Calculated properties

Formula	Space group	System	experimental value	Theory	Remark	Result
tetragonal La₂Co₂AlAs	P4mm	-	-	PBE	-	near-Fermi-level density of states (DOS, window half-width ≈ 0.4 eV) 0.787 states/eV per atom; degree of spin polarisation around EF 5.00 %; highest spin magnetic moment among all atomic sites 0.559 Bohr magnetons
Ge₂SSe	-	In dopant on a Ge site (In_Ge) (next to 2 S and 1 Se) in a sheet, substitution level 1/16	-	HSEsol	doubtful	EA 4.32 eV
rhombohedral MgZn₃O₄	R3m	neutral Zn-on-Mg antisite defect (Zn_Mg), 32-atom host supercell	-	PBE	-	average outward relaxation of the first-neighbor shell around the defect 0.022 Å; maximum atomic displacement in the host lattice 0.023 Å
hexagonal TaNbC₂(112̄0) surface	P6̄m2	4.5 Å thick film	-	r2SCAN	doubtful: it includes the strain energy of another functional's geometry	surface energy σ 2.68 J m⁻²
cubic MgZnIn₄O₈	F4̄3m	-	-	PBEsol	-	polycrystalline shear wave velocity 3.080 km s⁻¹; elastic Debye temperature θD 439.3 K
orthorhombic WCrSi₄(1 0 0) surface	Cmmm	6.6 Å thick film	-	LDA	doubtful	calculated energy gap 0.00 eV
cubic Ba₂ZrTiO₆	Fm3̄m	neutral vacant O site (Va_O), 30-atom host supercell	-	PBE	-	average outward relaxation of the first-neighbor shell around the defect 0.096 Å; maximum atomic displacement in the host lattice 0.106 Å
zinc blende aluminum phosphide	F4̄3m	neutral vacant Al site (Va_Al), 32-atom host supercell	-	PBEsol	doubtful: the moment doesn't fit the electron count, so bands are partly filled on this k-mesh	total spin magnetic moment of the cell 1.889 Bohr magnetons; highest spin magnetic moment among all atomic sites 0.181 Bohr magnetons
LiAg2	P2/m	(001) surface, 13.8 Å film	-	MACE-MPA-0 (machine-learned potential)	-	surface energy σ 0.71 J m⁻²
tetragonal RuNi₂Si₆(1 0 0) surface	I4/mmm	7.8 Å thick film	-	PBEsol	-	vacuum work function 4.87 eV
hexagonal HgSn₃(0001) surface	P6₃/mmc	11.0 Å thick film	-	PBE	-	vacuum work function 4.18 eV
ZrN (zirconium nitride)	-	(101̄0)-oriented film, thickness ~8 Å, C replacing the outermost N atoms	-	LDA	-	vacuum work function 5.00 eV
AuAlC2N4	C2/m	-	-	PBE	-	G_VRH 42.39 GPa; VRH-averaged elastic modulus E 109.7 GPa; polycrystalline Poisson's ratio ν (Hill average) 0.294; longitudinal sound velocity vl (polycrystalline) 5.322 km s⁻¹; polycrystalline shear wave velocity 2.873 km s⁻¹
tetragonal Ba₂TaSnO₆	P4/mmm	K dopant on a Ba site (K_Ba), dopant: K, 12.5%	-	r2SCAN	doubtful	near-Fermi-level density of states (DOS, window half-width ≈ 0.4 eV) 0.121 states/eV per atom
tetragonal Ti₂ZrCN₂	I4/mmm	-	-	r2SCAN	-	a 3.149 Å; c-axis length 13.06 Å; theoretical density 5.821 g/cm3; average nearest-neighbor distance ⟨dNN⟩ 2.118 Å; shortest interatomic distance d_min 2.069 Å
cubic perovskite cesium calcium fluoride	-	neutral vacant Ca site (Va_Ca), 35-atom host supercell	-	PBEsol	-	average outward relaxation of the first-neighbor shell around the defect 0.151 Å; maximum atomic displacement in the host lattice 0.278 Å
MgLu2S4	I41/amd	Ag substituting for Mg, 1 in 4	-	PBE0	doubtful	total spin magnetic moment of the cell 0.000 Bohr magnetons; highest spin magnetic moment among all atomic sites 0.000 Bohr magnetons
TaC	F-43m	(110) surface, 5.1 Å film	TaC (phase not stated): mean surface energy = 1.29 J/m² (1373 K)	r2SCAN	-	surface energy σ 2.36 J m⁻²
hexagonal NbSe₂ (niobium diselenide)	P6₃/mmc	-	volume = 21.44 Å³/atom (diffraction)	LDA	-	atomic volume 20.0 Å3/atom
hieratite (potassium hexafluorosilicate)	-	(1 1 0) slab, 5.7 Å thick film	-	PBE	doubtful: it includes the strain energy of another functional's geometry	surface energy σ 0.17 J m⁻²
CdZnS2	P-4m2	-	-	r2SCAN	-	a 3.956 Å; c-axis length 5.705 Å
monoclinic LaYTa₂O₈	P2	neutral interstitial La (Laᵢ), 24-atom host supercell, chemical potentials taken from the elemental phases	-	PBE	-	formation enthalpy 4.16 eV
monoclinic LiSbSe₂(0 1 0) surface	Cm	5.6 Å thick film	-	LDA	-	average nearest-neighbor distance ⟨dNN⟩ 2.576 Å; extent of the slab's atomic coordinates along the surface normal 2.993 Å; shortest interatomic distance d_min 2.550 Å
monoclinic TiTaGe₂Si₂(1 0 0) surface	C2	6.4 Å thick film	-	r2SCAN	-	near-Fermi-level density of states (DOS, window half-width ≈ 0.2 eV) 0.490 states/eV per atom
altaite (lead telluride)	-	(0 0 1) slab, 12.9 Å thick film	PbTe (Fm-3m): electron affinity = 4.6 eV (photoemission)	PBEsol	-	EA 3.61 eV
WMoTe4	-	Br substituting for Te (next to 2 Mo and 1 W) in a sheet, 4.17% Br	-	PBEsol	-	vertical distance between the top and bottom atoms 3.653 Å; average distance from the impurity site to the 3 nearest atoms 2.583 Å; areal strain based on area per atom 0.075 %
orthorhombic GeCu₂O₄	Fddd	Li dopant on a Cu site (Li_Cu), substitution level 1/8	-	PBEsol	doubtful	substitution energy -2.74 eV
D022 tantalum trialuminide(1 0 0) surface	-	7.7 Å thick film	TaAl3 (phase not stated): work function = 3 eV (1500 K, approximate)	RPBE	-	vacuum work function 4.02 eV
TiGe3O8	P3m1	-	-	PBEsol	-	theoretical density 2.509 g/cm3; mean separation ⟨d⟩ between titanium and its 4 closest neighbors 1.787 Å
GeSb2Te4	R3m	-	GeSb2Te4 (phase not stated): formation enthalpy = -92 kJ/mol	r²SCAN+rVV10	-	heat of formation -0.10 eV atom⁻¹
orthorhombic GeSi₃(0 1 0) surface	Pmc2₁	20.1 Å film with H-terminated surfaces	-	SCAN	-	EA 3.72 eV
rhombohedral Zn₂GaAl₃O₈	R3̄m	neutral Ga-on-Zn antisite defect (Ga_Zn), 28-atom host supercell	-	PBEsol	doubtful	total spin magnetic moment of the cell 0.090 Bohr magnetons; highest spin magnetic moment among all atomic sites 0.025 Bohr magnetons